First-principles data

DFT-PBEsol gives RhCu$_7$ [P$\bar{6}$m2] (at 5 GPa) an average volume per atom of 13 Å3/atom. DFT-PBEsol predicts that ordered SnS$_{0.25}$Se$_{0.75}$ [C2/m] (uniaxial strain ε = -0.8% along [001]) has an average volume per atom of 25 Å3/atom. DFT-PBEsol predicts that Hf$_4$AlC$_3$ [P6$_3$/mmc] (under biaxial strain of +1% in the (11$\bar{2}$0) plane) has an average volume per atom of 15 Å3/atom. DFT-r2SCAN gives Ba$_2$PtIrSb$_2$ [P$\bar{6}$m2] an average volume per atom of 30 Å3/atom. DFT-PBEsol predicts that KMgPO$_4$ [P2$_1$/c] has an average volume per atom of 15 Å3/atom. DFT-r2SCAN gives Pd3Ni13 [P-6m2] an average volume per atom of 11 Å3/atom. EAM (force field) predicts that D019 WCo3 [P63/mmc] (+1.6% biaxial strain in the (10-10) plane) has an average volume per atom of 12 Å3/atom. In the lab, unstrained WCo3 (P63/mmc) shows a volume of 11.69 Å³/atom (diffraction). PET-MAD-S 1.6 (machine-learned potential) predicts that Ba$_2$CaMgCd$_2$N$_2$As$_2$ [Cm] has an average volume per atom of 22 Å3/atom. DFT-r2SCAN predicts that Rb$_2$Hg$_3$Sn$_2$S$_8$ [P$\bar{1}$] has an average volume per atom of 29 Å3/atom. DFT-PBEsol predicts that Ba$_2$Ag$_3$Se$_2$Te$_2$ [I4/mmm] has an average volume per atom of 29 Å3/atom. DFT-PBEsol gives Mn$_2$FePdNi$_2$ [P3m1] an average volume per atom of 12 Å3/atom. DFT-r2SCAN gives Al5Ga2P6As [R3m] (at 4 GPa) an average volume per atom of 20 Å3/atom.